AlGaMgO4 (space group R3m) (at 3 GPa) was studied in PBEsol, where its lowest zone-centre optic mode frequency (negative when imaginary) equals 129.6 cm-1.
HfNbN2 (space group P-6m2) was studied in SevenNet-l3i5 (machine-learned potential), where its lowest zone-centre optic mode frequency (negative when imaginary) equals 117.4 cm-1.
AlBAs2 (space group P-6m2) was studied in PBE+D4, where its lowest zone-centre optic mode frequency (negative when imaginary) equals -236.1 cm-1.
Within MACE-MPA-0+D3(BJ) (machine-learned potential), ScAlO3 (scandium aluminate) (space group C2/m) is found to have a lowest zone-centre optic mode frequency (negative when imaginary) of 131.5 cm-1.
Within CHGNet 0.3.0 (machine-learned potential), Ni3Ga (space group Pm-3m) (on the lattice of Ni3Si) is found to have a lowest zone-centre optic mode frequency (negative when imaginary) of 131.4 cm-1.
Within PBE+D3(BJ), alpha-PbO (space group P4/nmm) (-1.5% biaxial strain in the (001) plane, other dimensions held) is found to have a lowest zone-centre optic mode frequency (negative when imaginary) of 83.41 cm-1.
Within r2SCAN, RbAgI2 (space group P-3m1) (at 2 GPa) is found to have a lowest zone-centre optic mode frequency (negative when imaginary) of 56.39 cm-1.
GeZrSi2O8 (space group I-4m2) was studied in PBE, where its lowest zone-centre optic mode frequency (negative when imaginary) equals -64.96 cm-1.
Within MACE-MPA-0 (machine-learned potential), HfRuV2S8 (space group P2/m) is found to have a lowest zone-centre optic mode frequency (negative when imaginary) of 56.95 cm-1.
Within PBEsol, KZn2Al2 (space group I4/mmm) is found to have a lowest zone-centre optic mode frequency (negative when imaginary) of 73.26 cm-1.
HfNiPb (space group F-43m) was studied in LAK, where its lowest zone-centre optic mode frequency (negative when imaginary) equals 135.5 cm-1.
Si3Sn (space group P-4m2) (+1.6% biaxial strain in the (001) plane, other dimensions held) was studied in MACE-MPA-0 (machine-learned potential), where its lowest zone-centre optic mode frequency (negative when imaginary) equals 114.5 cm-1.
In the lab, unstrained CuAlO2 (R-3m) shows an electronic permittivity of 5.1 (single crystal, in the basal plane, fit to refractive-index dispersion from interference fringes). Within PBE, delafossite copper(I) aluminate (space group R-3m) (-1.2% biaxial strain in the (0001) plane) is found to have a lowest zone-centre optic mode frequency (negative when imaginary) of 147.9 cm-1, an average electronic part of the relative permittivity of 5.590, a n_avg (long-wavelength limit, mean over directions) of 2.364 and a birefringence Δn (ne − no) of -0.316.
CoAl4 (space group R-3m) was studied in EAM (force field) (remark: doubtful: it relaxed to a cell whose proportions differ from the given one's by over 8%), where its lowest zone-centre optic mode frequency (negative when imaginary) equals 78.34 cm-1.
HfZrC2 (space group P4/mmm) (-1.5% uniaxial strain along [100]) was studied in PET-OMAD-S (machine-learned potential), where its lowest zone-centre optic mode frequency (negative when imaginary) equals 164.7 cm-1.
Within r2SCAN, fluorite-type PtGa2 (space group Fm-3m) (-0.8% biaxial strain in the (001) plane) is found to have a lowest zone-centre optic mode frequency (negative when imaginary) of 161.3 cm-1.
Within PBEsol, Pb2ZrSnO6 (space group P4mm) is found to have a lowest zone-centre optic mode frequency (negative when imaginary) of -77.38 cm-1, an average electronic part of the relative permittivity of 6.083, a n_avg (long-wavelength limit, mean over directions) of 2.466 and a birefringence Δn (ne − no) of -0.086.
Within PET-OMat-S (machine-learned potential), CuPt-ordered InGaSb2 (space group R3m) (+1% biaxial strain in the (0001) plane) is found to have a lowest zone-centre optic mode frequency (negative when imaginary) of 30.39 cm-1.
4H-silicon carbide (-2% uniaxial strain along [11-20]) was studied in PBEsol, where its lowest zone-centre optic mode frequency (negative when imaginary) equals 185.6 cm-1.
Al4PAs3 (space group P-43m) was studied in GFN1-xTB (tight binding), where its lowest zone-centre optic mode frequency (negative when imaginary) equals 65.52 cm-1.
Within BLYP, Ge2ZrTiO6 (space group Fm-3m) is found to have a lowest zone-centre optic mode frequency (negative when imaginary) of -238.7 cm-1.
Within SevenNet-0 (machine-learned potential), In2ScAlO6 (space group P-6m2) is found to have a lowest zone-centre optic mode frequency (negative when imaginary) of 77.93 cm-1.
Pb2TeS (space group R-3m) (+1.5% biaxial strain in the (0001) plane) was studied in PBE, where its lowest zone-centre optic mode frequency (negative when imaginary) equals -30.79 cm-1.
Within PBEsol, α-magnesium antimonide is found to have a lowest zone-centre optic mode frequency (negative when imaginary) of 74.39 cm-1.